First-principles data

When ordered Fe$_{3}$Ge$_{0.5}$Si$_{0.5}$ (P4/mmm, tetragonal) is calculated with LDA (remark: doubtful: it includes the strain energy of another functional's geometry), the formation energy from the elements is -0.17 eV per atom. We ran GGA-PBE on InAl$_{3}$YN$_{5}$ (Imm2, orthorhombic) and found that its mean atomic volume is 10.7 A^3/atom. We ran GGA-PBEsol on rock-salt VC (Fm-3m) and found that its mean atomic volume is 8.8 A^3/atom. In the lab, VC (Fm-3m) shows a volume of 9.14 Å³/atom (diffraction). We ran GGA-PBEsol on Sn2CSi5 (P-42m) (remark: without LO-TO splitting) and found that its highest optical phonon frequency at Γ is 559 cm⁻¹. We ran PET-OMat-S (machine-learned potential) on CuPt-ordered InGaSb2 (R3m) (+1% uniaxial strain along [11-20]) and found that its lowest q = 0 optical phonon frequency ν$_{opt}$ (minus sign if imaginary) is 30.24 cm⁻¹. When PtSnTe$_{4}$ (P-3m1, trigonal) is calculated with r2SCAN+rVV10, the D(E) averaged from about 0.2 eV below to about 0.2 eV above E$_{F}$ is 0.392 states/eV per atom. When CoAsP$_{3}$ (C2/c, monoclinic) is calculated with GGA-PBE, the maximum site-projected spin moment is 0.000 μ_B. When B$_{2}$NP (R3m, rhombohedral) (-2.4% biaxial (0001) strain at constant perpendicular cell length) is calculated with LDA, the lowest q = 0 optical phonon frequency ν$_{opt}$ (minus sign if imaginary) is 291.0 cm⁻¹. We ran GGA-PBEsol on body-centered tetragonal zinc oxide (-2.25% axial strain along [100] at fixed cross-section) and found that its strain energy is 3.144 meV atom⁻¹ and its uniaxial stress (+ tensile, − compressive) is -3.363 GPa. When 33R-silicon carbide (R3m, rhombohedral) (under uniaxial strain of +1.5% in the [11-20] direction) is calculated with GGA-PBEsol, the strain energy is 3.251 meV atom⁻¹ and the uniaxial stress (+ tensile, − compressive) is 6.699 GPa. We ran GGA-PBE on distrontium iridium tetroxide (I4/mmm, tetragonal) and found that its mean atomic volume is 14.3 A^3/atom. In the lab, Sr2IrO4 (I41/acd) shows a volume of 13.89 Å³/atom (diffraction). We ran MACE-MPA-0 (machine-learned potential) on GaB$_{3}$As$_{3}$Sb (Pmm2, orthorhombic) and found that its incompressibility is 100 GPa. When Cr3Si-type triniobium aluminide ((001) in-plane biaxial strain of -1%) is calculated with GGA-PBEsol, the mean atomic volume is 16.8 A^3/atom. When selenium tetrachloride (P2$_{1}$2$_{1}$2$_{1}$, orthorhombic) is calculated with PBE+D3(BJ), the ρ is 2.785 g/cm^3, the mean nearest-neighbour distance is 2.274 Å, the lattice parameter along the a axis is 6.318 Å, the unit-cell parameter b is 7.039 Å, the cell parameter along the c axis is 11.84 Å and the mean distance between the Cl site and its first-shell neighbors is 2.298 Å. When SeCl4 (α) is measured, the density is 2.68 g/cm³. We ran GGA-PBE on Li2PtGa (F-43m) and found that its incompressibility is 83 GPa. We ran GGA-PBEsol on WVGeSi$_{3}$ (Amm2, orthorhombic) and found that its D(E) averaged from about 0.2 eV below to about 0.2 eV above E$_{F}$ is 0.337 states/eV per atom. When PbFCl (P63/mmc) (-1% uniaxial strain along [0001]) is calculated with GGA-PBE, the lattice parameter along the a axis is 4.264 Å, the cell parameter along the c axis is 8.304 Å, the ρ is 6.644 g/cm^3, the mean nearest-neighbour distance is 2.715 Å, the minimum first-shell distance around Pb is 2.462 Å and the longest Pb–neighbour distance in the first coordination sphere is 2.462 Å. Measurements on unstrained PbFCl (matlockite, P4/nmm) find a density of 7.12 g/cm³ (measured specific gravity). When FeLa$_{2}$LiO$_{6}$ (R-3, rhombohedral) is calculated with GGA-PBEsol, the electron effective mass m* is 1.09 m0. We ran GGA-PBE on ScB$_{5}$P (P4mm, tetragonal) and found that its mean atomic volume is 12.0 A^3/atom. When Ga$_{2}$TlAs$_{3}$ (I-4m2, tetragonal) is calculated with PBEsol+D3(BJ) (remark: doubtful: it includes the strain energy of another functional's geometry), the formation energy from the elements is -0.06 eV per atom. We ran r²SCAN on IrPtGeSi (Pmn2$_{1}$, orthorhombic) and found that its D(E) averaged from about 0.2 eV below to about 0.2 eV above E$_{F}$ is 0.136 states/eV per atom. We ran revTPSS on IrRu$_{3}$O$_{8}$ (C2/m, monoclinic) ((001) in-plane biaxial strain of -1.5%) and found that its D(E) averaged from about 0.4 eV below to about 0.4 eV above E$_{F}$ is 0.521 states/eV per atom. When beta-silicon nitride (under uniaxial strain of +2% in the [0001] direction) is calculated with GGA-PBEsol (remark: doubtful), the strain energy is 6.132 meV atom⁻¹. We ran EAM (force field) on dhcp Al (P63/mmc) and found that its isotropic shear modulus μ (Hill approximation) is 25.15 GPa, its VRH Young's modulus is 67.58 GPa and its structural energy difference ΔE relative to the fcc phase is 16.14 meV atom⁻¹. When Al (Fm-3m) is measured, the Young's modulus is 70 GPa (bulk). When Al (fcc, Fm-3m) is measured, the shear modulus is 26 GPa.